DFT results

* LaTiO3 in R-3c, at 2 GPa: DFT-LDA volume per atom 12 Å³/atom; vs lab value: LaTiO3 (Pm-3m) at ambient pressure: volume 12.05 Å³/atom (diffraction)
* ordered Al0.5Ga0.5N in P3m1, trigonal: HSE06@PBE calculated band gap E_g 4.2 eV
* 4H-Ag, sheared by +4.5% between the [1-100] and [0001] axes: SCC-DFTB (tight binding) DOS near E_F (about ±0.2 eV) 0.336 states/eV per atom, ⟨v_F⟩ 11.07 10⁵ m/s, E_strain 1.243 meV/atom, stress in shear 0.594 GPa
* PtNi3Ge4 in Pm, monoclinic, (100)-plane biaxial strain: +0.5%: DFT (r2SCAN) calculated band gap E_g 0.0 eV